DFT results

GaAlAsSb (R3m, #160), -2% biaxial strain in the (10-10) plane; DFT (PBE) (remark: without LO-TO splitting); highest Γ-point phonon frequency: 327 cm^-1
Cd$_2$SSe (P3m1, #156); DFT (PBE) (remark: without LO-TO splitting); highest Γ-point phonon frequency: 248 cm^-1
antifluorite Mg$_2$Sn (Fm-3m, #225); DFT (PBE) (remark: without LO-TO splitting); highest Γ-point phonon frequency: 209 cm^-1; vs experiment: highest zone-centre phonon = 221 cm⁻¹ (antifluorite, ceramic, 300 K, Raman spectroscopy)
NaAlSi (P4/nmm, #129), +0.5% biaxial strain in the (110) plane; DFT (PBE) (remark: without LO-TO splitting); highest Γ-point phonon frequency: 393 cm^-1
In$_2$SbAs (P-4m2, #115); MACE-MPA-0 (machine-learned potential) (remark: without LO-TO splitting); highest Γ-point phonon frequency: 200 cm^-1
ScBi2FeO6 (R3), +2.25% biaxial strain in the (0001) plane, other dimensions held; PET-OMat-S (machine-learned potential) (remark: not the ground state; without LO-TO splitting); highest Γ-point phonon frequency: 600 cm^-1
AgAlSSe (Cc, #9); PET-OMat-S (machine-learned potential) (remark: without LO-TO splitting); highest Γ-point phonon frequency: 411 cm^-1
MnCo2 (P-3m1); MEAM (force field) (remark: without LO-TO splitting); highest Γ-point phonon frequency: 237 cm^-1
MgZn$_3$O$_4$ (Cm, #8); rigid-ion Morse (force field) (remark: without LO-TO splitting); highest Γ-point phonon frequency: 651 cm^-1
TiSi (Cmmm, #65), +0.75% biaxial strain in the (001) plane; DFT (PBE) (remark: without LO-TO splitting); highest Γ-point phonon frequency: 351 cm^-1
spinel CdCr$_2$S$_4$ (Fd-3m, #227), +2.25% biaxial strain in the (001) plane; r2SCAN meta-GGA (remark: without LO-TO splitting); highest Γ-point phonon frequency: 378 cm^-1; vs experiment: unstrained CdCr2S4 (cubic spinel, Fd-3m): highest zone-centre phonon = 396 cm⁻¹ (single crystal, Raman scattering)
CuAuTe$_2$ (R-3m, #166); PET-OMat-S (machine-learned potential) (remark: without LO-TO splitting); highest Γ-point phonon frequency: 126 cm^-1
HfTiO4 (I-4m2), +2% uniaxial strain along [001], other dimensions held; PET-OMAD-S (machine-learned potential) (remark: without LO-TO splitting); highest Γ-point phonon frequency: 661 cm^-1
Ga$_6$Sb$_5$Bi (P-4m2, #115); DFT (PBE) (remark: without LO-TO splitting); highest Γ-point phonon frequency: 213 cm^-1
AuPb$_2$Ge$_2$ (Aea2, #41); SevenNet-0 (machine-learned potential) (remark: without LO-TO splitting); highest Γ-point phonon frequency: 161 cm^-1
NiAs-type ScTe, +3% biaxial strain in the (0001) plane; DFT (PBEsol) (remark: without LO-TO splitting); highest Γ-point phonon frequency: 219 cm^-1
SnHfGe$_2$ (P-4m2, #115); PET-OMat-S (machine-learned potential) (remark: without LO-TO splitting); highest Γ-point phonon frequency: 209 cm^-1
InAlO3 (R32); MACE-MPA-0+D3(BJ) (machine-learned potential) (remark: without LO-TO splitting); highest Γ-point phonon frequency: 672 cm^-1
InS, 2D form, -0.75% biaxial strain in its plane; PET-OMat-S (machine-learned potential) (remark: without LO-TO splitting); highest Γ-point phonon frequency: 279 cm^-1
NbW$_3$Ge$_2$Si$_6$ (Cm, #8); PET-MAD-S 1.6 (machine-learned potential) (remark: without LO-TO splitting); highest Γ-point phonon frequency: 406 cm^-1
Ag5NS4Cl2 (Amm2); MACE-MPA-0 (machine-learned potential) (remark: without LO-TO splitting); highest Γ-point phonon frequency: 584 cm^-1
Ni$_3$TlTe$_3$ (P6$_3$/m, #176); SevenNet-l3i5 (machine-learned potential) (remark: without LO-TO splitting); highest Γ-point phonon frequency: 213 cm^-1
2H-PbI$_2$, -1.2% biaxial strain in the (0001) plane; PBE+D3(BJ) (remark: without LO-TO splitting); highest Γ-point phonon frequency: 115 cm^-1; vs experiment: PbI2 (P-3m1): highest zone-centre phonon = 93.97 cm⁻¹ (film, Raman spectroscopy)
CuAu-type InGaP$_2$; r2SCAN+rVV10+SOC (remark: without LO-TO splitting); highest Γ-point phonon frequency: 349 cm^-1; vs experiment: InGaP2 (alloy, F-43m): highest zone-centre phonon = 372 cm⁻¹ (infrared transmission)